Computed values

At the DFT-r2SCAN level, hexagonal Zr5Ge4 [P6_3/mcm] shows a lattice constant a of 8.328 Å and a lattice constant c of 5.717 Å. According to DFT-PBEsol, thortveitite-type In2Ge2O7 [C2/m] has a lattice constant a of 6.654 Å, a lattice constant b of 8.868 Å and a lattice constant c of 4.960 Å. When it is measured, a = 6.647, b = 8.773, c = 4.918 Å (300 K, X-ray diffraction, on the paper's own axes). According to DFT-r2SCAN, monoclinic BiAg5Ba2S6 [C2/m] has a lattice constant a of 13.86 Å, a lattice constant b of 4.234 Å, a lattice constant c of 11.36 Å and a β of the conventional cell of 95.25 °. According to DFT-PBEsol, monoclinic Zn8VHf3 [Cm] has a lattice constant a of 8.749 Å, a lattice constant b of 5.051 Å and a lattice constant c of 8.767 Å. At the DFT-r2SCAN level, Ca on the vanadium site (Ca_V) in cubic CoV3 [Pm-3n] (1 in 24) shows a lattice constant a of 4.654 Å, a mean distance from the doped site to its 14 nearest neighbours of 2.789 Å and a change in volume per atom of 2.530 %. According to DFT-r2SCAN, triclinic Al4In2AsSb5 [P1] has a lattice constant a of 4.380 Å, a lattice constant b of 7.233 Å and a lattice constant c of 11.59 Å. At the DFT-r2SCAN level, monoclinic Cd5MgTe6 [P2] shows a lattice constant a of 6.542 Å, a lattice constant b of 6.542 Å and a lattice constant c of 10.34 Å. According to DFT-r2SCAN, Ru on the Pd site (Ru_Pd) in cubic Al2Pd [Fm-3m] (1 in 16) has a lattice constant a of 5.900 Å, a mean distance from the doped site to its 8 nearest neighbours of 2.509 Å and a change in volume per atom of -0.113 %.